First-principles data

compound, symmetry, case, method, remark, result, expt.
KCrS2O8, "P-3, no. 147", -, HSE, -, calculated largest energy gap near the Fermi level 5.059 eV; calculated HOMO-LUMO energy gap ΔE_HL 5.059 eV; maximum local spin moment 2.602 μB, -
Fe4GaAl5, P4/mmm, "(110) surface, 4.1 Å film", HSE12, -, density of electronic states g(E) within roughly 0.2 eV on either side of the Fermi level 0.202 states/eV per atom; spin polarization P close to the Fermi level 39.49 %; maximum local spin moment 3.065 μB, -
lanthanum bismuth selenide La6BiSe5, "C2/m, no. 12", "(010) surface plane, film thickness 13.0 Å", r²SCAN, -, density of electronic states g(E) within roughly 0.2 eV on either side of the Fermi level 0.458 states/eV per atom, -
Hf2CN4, P-3m1, -, HISS+SOC, -, calculated direct band gap 4.383 eV, -
intermetallic Pd3Sn (100), "I4/mmm, no. 139", film thickness 6.1 Å, HSE, -, calculated bandgap 0.00 eV, -
platinum palladium phosphide PtPd3P, "C2/m, no. 12", -, vdW-DF, -, density of electronic states g(E) within roughly 0.4 eV on either side of the Fermi level 0.472 states/eV per atom, -
intermetallic Sc4Rh2AuCu (10-10), "R-3m, no. 166", film thickness 5.3 Å, GGA-PBEsol, -, E_vac − E_F 3.45 eV, -
sodium chromium selenide NaCrSe2, "R3m, no. 160", "(11-20) surface plane, film thickness 7.4 Å", r²SCAN, -, surface energy γ 0.73 J m⁻², -
Sr2GeTe4, "Ama2, no. 40", "neutral tellurium vacancy defect (site 1 of 3), relative to the pure elements, supercell of 28 atoms", r²SCAN, -, defect formation energy 1.34 eV, -
Ir3S2Te4, "C2/m, no. 12", -, SevenNet-l3i5 (machine-learned potential), -, B_0 63 GPa, -
CaSb2F12, "P-1, no. 2", "nanosheet, 2-layer stack", HSE06+D3, -, calculated bandgap 7.44 eV, -
magnesium ruthenium hydride Mg2RuH6, "Fm-3m, no. 225", "(111) surface plane, film thickness 11.4 Å", GGA-PBEsol, -, calculated bandgap 2.99 eV, -
Ir2NiCu2Al5, Amm2, -, r²SCAN+rVV10, -, density of electronic states g(E) within roughly 0.2 eV on either side of the Fermi level 0.269 states/eV per atom, -
YC (yttrium monocarbide), "C2/m, no. 12", "(010) surface plane, film thickness 5.2 Å", r²SCAN, -, E_vac − E_F 3.18 eV, -
KTlCdSnTe4, I222, "(010) surface, 12.6 Å film", HSEsol, -, calculated bandgap 1.99 eV, -
calcium palladium platinum germanide CaPdPtGe2, "I-4m2, no. 119", "neutral germanium vacancy defect, 25-site supercell", GGA-PBEsol, -, density of electronic states g(E) within roughly 0.4 eV on either side of the Fermi level 0.438 states/eV per atom, -
Sr3In2P4, Pnnm, -, HSE, -, calculated direct band gap 1.335 eV, -
YF3, P-3c1, -, SevenNet-l3i5 (machine-learned potential), -, volume 12.0 Å³/atom, YF3 (Pnma): volume = 11.96 Å³/atom (diffraction)
Cs2Hg3Ge2S8, P-1, "(110) surface, 8.0 Å film", LDA, -, ionization potential (IP) 5.56 eV, -
ZnTe (zinc telluride), "P6422, no. 181", "germanium replacing zinc, substitution level 1/12", r²SCAN+rVV10, -, substitution energy E_sub 1.46 eV, -
cubic barium zirconate, "Pm-3m, no. 221", "lanthanum replacing zirconium, substitution level 1/8", GGA-PBEsol, doubtful: two programs disagree under PBEsol, substitution energy E_sub 4.14 eV, -
CuGeP2, I-42d, "(110) surface, 7.5 Å film", PET-OMAD-S (machine-learned potential), -, surface energy γ 0.89 J m⁻², -
intermetallic La3Rh2In2Ga, "Amm2, no. 38", -, HSE, -, volume 25.0 Å³/atom, -
intermetallic IrRh2Co3Ni2, "C2/m, no. 12", -, MACE-MPA-0 (machine-learned potential), -, polycrystalline shear wave velocity 3.268 km s⁻¹; Θ_D (elastic) 467.4 K, -